{"compound": "IrNi", "space_group": "Pm-3m", "method": "vdW-DF2", "formation energy [eV atom⁻¹]": 0.11}
{"compound": "Cd2Mg2STe2Se", "space_group": "Amm2", "method": "vdW-DF-cx", "formation energy [eV atom⁻¹]": -0.78}
{"compound": "La4Pt", "space_group": "P2/m", "method": "PET-OMat-S (machine-learned potential)", "formation energy [eV atom⁻¹]": -0.41}
{"compound": "CuInTe2", "space_group": "R3m", "method": "DFT-r2SCAN", "formation energy [eV atom⁻¹]": -0.32, "experimental value": "CuInTe2 (I-42d): formation enthalpy = -107.1 kJ/mol"}
{"compound": "Mg2SnGeAs4", "space_group": "I-4", "method": "DFT-r2SCAN", "formation energy [eV atom⁻¹]": -0.39}
{"compound": "Sr2CaAu", "space_group": "Amm2", "method": "PET-OMat-S (machine-learned potential)", "formation energy [eV atom⁻¹]": -0.38}
{"compound": "Cs2Au2Zn2TeSe3", "space_group": "Cm", "method": "DFT-PBEsol", "formation energy [eV atom⁻¹]": -0.67}
{"compound": "Na2ZrO3", "space_group": "Cmmm", "method": "DFT-HSE06", "formation energy [eV atom⁻¹]": -2.61, "experimental value": "Na2ZrO3 (C2/c): formation enthalpy = -1686 kJ/mol (powder, 298.15 K, hydrofluoric-acid solution calorimetry)"}